First-principles data

Crystal; Symmetry; Case; Method; Remark; Result; measured
TiCrCSi; No. 160; -3% axial strain in the [0001] direction; DFT-PBEsol; -; volume 11.5 Å³/atom; -
Ti2Co3Al3; P-4m2; -; EAM (force field); -; lowest zone-center optical phonon frequency (negative if imaginary) 128.6 cm-1; -
AsI₃; -; two-dimensional structure; DFT-PBEsol; -; ionization energy 6.13 eV; -
MgGeO₃; No. 8; -; PW91; -; calculated minimum direct band gap 0.459 eV; MgGeO3 (Pbca): optical gap 5.68 eV (polycrystal, 295 K, diffuse reflectance)
K2BaGeO4; I-4; at 3 GPa; DFT-PBEsol; -; "a-axis lattice constant 6.286 Å; unit-cell edge length c 7.209 Å; calculated density 4.106 g cm⁻³; average nearest-neighbor distance 2.115 Å; smallest first-neighbour distance of germanium 1.772 Å; longest center-to-vertex distance in the Ge coordination polyhedron 1.772 Å"; -
TiOsP; No. 189; -2% equibiaxial strain in (101̄0); vdW-DF2; -; "total energy per atom referenced to zero strain 12.91 meV/atom; mean biaxial stress (tension positive) -7.190 GPa"; -
dolomite-type MgCdC2O6; R-3; +1.8% shear strain between [1-100] and [0001]; DFT-PBE; -; static dielectric constant 8.3; -
Mg₆HgS₇; No. 166; -; DFT-PBE; -; average electron effective mass 0.48 mₑ; -
Hf₃Zr₂S₁₀; No. 12; -1% axial strain in the [010] direction; DFT-PBE; -; orientationally averaged effective hole mass (harmonic average) 0.664 mₑ; -
CoPt₄Pd₃Si₈; No. 6; +3.6% strain along the [100] axis, no transverse cell relaxation; DFT-r2SCAN; doubtful; total energy per atom referenced to zero strain 15.21 meV/atom; -
rock salt SrO; No. 225; +2% strain along the [001] axis, no transverse cell relaxation; rigid-ion Morse (force field); -; "total energy per atom referenced to zero strain 3.323 meV/atom; applied uniaxial stress (σ > 0 for tension) 2.987 GPa"; -
cubic perovskite PbSnO3; Pm-3m; -; PBE0; -; calculated band gap 3.93 eV; PbSnO3 (Fd-3m): band gap 2.8 eV (powder, UV-vis diffuse reflectance)
GaTe; -; two-dimensional structure; DFT-PBE; -; electron affinity (EA) 3.89 eV; -
Hf3Ni2Si3; Cmcm; +1.6% biaxial strain in the (010) plane; DFT-r2SCAN; -; "a-axis lattice constant 3.881 Å; cell length b 9.650 Å; unit-cell edge length c 13.05 Å; calculated density 10.02 g cm⁻³; average nearest-neighbor distance 2.459 Å; smallest first-neighbour distance of nickel 2.274 Å"; "Hf3Ni2Si3 (Cmcm): a = 3.831, b = 9.862, c = 13.003 Å (diffraction, on the paper's own axes); unstrained Hf3Ni2Si3 (orthorhombic, Cmcm): density 9.97 g/cm³ (X-ray density, X-ray diffraction)"
RbNaF₂; No. 166; -; GW (G0W0 from PBE); -; calculated band gap 9.11 eV; -
gamma-TiAl; No. 123; 1.5 GPa; DFT-PBEsol; -; calculated band gap 0.00 eV; TiAl (phase not stated) at ambient pressure: band gap 0 eV (metallic, no gap)